formula	space group	experimental value	functional	result
O6PaV3	R3	-	HSE	calculated direct gap E_g^dir 1.23 eV; calculated band gap in the presence of spin-orbit coupling 1.21 eV
KLa2NbO6	C2/m	-	HSE	calculated direct gap E_g^dir 5.27 eV
SrCuSF	P4/nmm	band gap = 3.1 eV	HSE	calculated direct gap E_g^dir 2.81 eV; theoretical density 4.94 g/cc; E_compound − E_competing phases -20 meV atom⁻¹
ScNbNi2Sn2	R3m	-	HSE	calculated direct gap E_g^dir 1.35 eV
AlO6Sc3	R-3	-	HSE	calculated direct gap E_g^dir 6.35 eV; theoretical density 3.91 g/cc; E_compound − E_competing phases -1 meV atom⁻¹
Mg8O16V5	P-1	-	r2SCAN+U	calculated direct gap E_g^dir 1.23 eV
AgCuHgS4Si	Pc	-	HSE	calculated direct gap E_g^dir 1.60 eV
Bi3InSe6	R3m	Bi1.5In0.5Se3 (alloy, R-3m): band gap = 0.6 eV (film, optical)	HSE	calculated direct gap E_g^dir 0.97 eV; calculated band gap in the presence of spin-orbit coupling 0.31 eV
Al2O5Sr2	Pbca	-	HSE	calculated direct gap E_g^dir 5.91 eV
Cl2H8N4Zn	C2/m	-	HSE	calculated direct gap E_g^dir 6.57 eV
PbFCl-type barium fluoride iodide	-	BaIF (P4/nmm): density = 5.45 g/cm³ (Eu-doped)	HSE	calculated direct gap E_g^dir 5.05 eV; theoretical density 5.28 g/cc; E_compound − E_competing phases -40 meV atom⁻¹
scandium tellurate (Sc2TeO6)	P321	-	HSE	calculated direct gap E_g^dir 5.16 eV; calculated band gap in the presence of spin-orbit coupling 5.05 eV; theoretical density 4.90 g/cc; E_compound − E_competing phases -89 meV atom⁻¹
Al6S7	P21/m	-	HSE	calculated direct gap E_g^dir 0.67 eV
ordered Cd0.5Zn0.5Te0.5S0.5	R3m	-	r2SCAN+rVV10	calculated direct gap E_g^dir 1.04 eV
BaO2Tl2	R-3m	-	HSE	calculated direct gap E_g^dir 2.58 eV; calculated band gap in the presence of spin-orbit coupling 2.30 eV
schafarzikite-type MgO4Sb2	-	-	HSE	calculated direct gap E_g^dir 3.42 eV
lithium yttrium tetraphosphate (LiYP4O12)	C2/c	-	r2SCAN+rVV10	calculated direct gap E_g^dir 6.06 eV
orthorhombic Gd2O5Ti	-	-	HSE	calculated direct gap E_g^dir 5.25 eV
ClSSr	C2/m	-	r2SCAN+U	calculated direct gap E_g^dir 2.57 eV
ordered Ba0.4Sr0.6Nb2O6	P1	Ba0.4Sr0.6Nb2O6 (tetragonal tungsten bronze, P4bm): band gap = 3.35 eV (ceramic, UV-visible absorption)	HSE	calculated direct gap E_g^dir 4.17 eV
CuInSTe	I212121	-	HSE	calculated direct gap E_g^dir 0.81 eV
MgO3Sn2	Cmcm	-	HSE	calculated direct gap E_g^dir 1.92 eV
AsGaSZn	R3m	-	r2SCAN+rVV10	calculated direct gap E_g^dir 1.51 eV
AlCa3O7Sb	I4mm	-	HSE	calculated direct gap E_g^dir 4.34 eV; theoretical density 4.34 g/cc; E_compound − E_competing phases 96 meV atom⁻¹